{"formula": "Al2NP", "sg": "R3m", "xc": "vdW-DF2", "softest optical mode frequency at q = 0 (negative if unstable) [cm-1]": 161.4}
{"formula": "LaYV₂O₈", "sg": "I4̄m2", "xc": "LDA", "average volume per atom [Å^3/atom]": 13.6}
{"formula": "MoP", "sg": "P-6m2", "case": "-3% biaxial strain in the (11-20) plane", "xc": "r2SCAN", "softest optical mode frequency at q = 0 (negative if unstable) [cm-1]": 423.5}
{"formula": "CsLaS₂", "sg": "P6₃/mmc", "xc": "SevenNet-l3i5 (machine-learned potential)", "E_f [eV per atom]": -1.90}
{"formula": "BaMgYWO₆", "sg": "Cm", "xc": "MACE-MPA-0 (machine-learned potential)", "incompressibility [GPa]": 121}
{"formula": "KC2S2", "sg": "I4/mmm", "xc": "HSE06", "calculated VBM–CBM gap [eV]": 2.30}
{"formula": "ordered SnSe₀.₅Te₀.₅", "sg": "R3̄m", "xc": "HSE06", "average volume per atom [Å^3/atom]": 29.6}
{"formula": "ordered Zn₀.₅Hg₀.₅Se₀.₅Te₀.₅", "sg": "P3m1", "case": "ε_biax = -1.5% in the (001) plane", "xc": "Stillinger-Weber (force field)", "remark": "without LO-TO splitting", "top zone-centre optical mode [cm-1]": 312}
{"formula": "RbMoSeO₆", "sg": "P312", "xc": "r2SCAN", "average volume per atom [Å^3/atom]": 15.8}
{"formula": "Cs3RbAuI2Cl", "sg": "Pm", "xc": "AM05", "remark": "doubtful: it includes the strain energy of another functional's geometry", "E_f [eV per atom]": -1.30}
{"formula": "Zr₂FeIn", "sg": "P4/mmm", "xc": "PBEsol", "E_f [eV per atom]": -0.26}
{"formula": "Hf₄ZnN₂S", "sg": "P6̄m2", "xc": "LDA", "density of states N(E) averaged over approximately EF ± 0.2 eV [states/eV per atom]": 0.295}
{"formula": "InGa₂P₂Sb", "sg": "Imm2", "case": "under uniaxial strain of -1.5% in the [010] direction", "xc": "LDA", "calculated VBM–CBM gap [eV]": 0.19}
{"formula": "Cu₂Te₂S", "sg": "C2/m", "case": "ε_biax = -1.5% in the (001) plane", "xc": "r2SCAN", "a [Å]": 16.47, "b-axis lattice constant [Å]": 3.894, "lattice constant c [Å]": 6.996, "density [g/cm3]": 6.138, "⟨dNN⟩ [Å]": 2.389, "shortest S–neighbor distance in the first coordination shell [Å]": 2.247}
{"formula": "Hf₂N₂S", "sg": "P6₃/mmc", "xc": "r2SCAN", "softest optical mode frequency at q = 0 (negative if unstable) [cm-1]": 51.69, "direction-averaged lattice contribution to the thermal conductivity at room temperature [W/mK]": 19.41, "in-plane (⊥ c) lattice thermal conductivity at room temperature [W/mK]": 23.41, "phonon thermal conductivity along the c-axis at room temperature [W/mK]": 11.41, "average lattice thermal conductivity of the isotopically pure crystal at room temperature [W/mK]": 19.68}
{"formula": "CuAlSeS", "sg": "Pm", "xc": "optPBE-vdW", "average volume per atom [Å^3/atom]": 25.4}
{"formula": "TaAs", "sg": "I41md", "xc": "MACE-MPA-0 (machine-learned potential)", "softest optical mode frequency at q = 0 (negative if unstable) [cm-1]": 112.5}
{"formula": "Ca2AuPd", "sg": "P4/mmm", "xc": "HSE06", "incompressibility [GPa]": 52}
{"formula": "Ti2FeIr2PdAl2", "sg": "P-4m2", "case": "-1% biaxial strain in the (001) plane", "xc": "r2SCAN", "density of states N(E) averaged over approximately EF ± 0.2 eV [states/eV per atom]": 0.416, "spin polarization P close to the Fermi level [%]": 33.30, "largest local spin magnetic moment μ_spin [μB]": 1.503, "E_strained − E_unstrained [meV/atom]": 1.404, "direction-averaged in-plane stress σip (positive for tension) [GPa]": -1.649}
{"formula": "YSbO₄", "sg": "I4₁/a", "xc": "PBEsol", "softest optical mode frequency at q = 0 (negative if unstable) [cm-1]": 70.41, "mean clamped-ion dielectric constant": 4.598, "static refractive index n(0) averaged over directions": 2.144, "refractive index difference ne − no": -0.041}
{"formula": "In₅Ga₂Sb₃As₄", "sg": "R3m", "case": "under uniaxial strain of -3.6% in the [0001] direction", "xc": "PBEsol", "E_strained − E_unstrained [meV/atom]": 9.999, "stress along the uniaxial loading direction (positive for tension) [GPa]": -2.990}
{"formula": "W2GaC", "sg": "P63/mmc", "case": "at 4.5 GPa", "xc": "MACE-MPA-0 (machine-learned potential)", "average volume per atom [Å^3/atom]": 12.8}
{"formula": "A15 V3Au", "sg": "Pm-3n", "case": "-1.6% biaxial strain in the (110) plane", "xc": "r2SCAN+SOC", "average volume per atom [Å^3/atom]": 13.9, "expt.": "unstrained V3Au (Pm-3m): volume = 15.57 Å³/atom (diffraction)"}
{"formula": "RuAl₂", "sg": "I4/mmm", "xc": "r2SCAN+SOC", "E_f [eV per atom]": -0.75}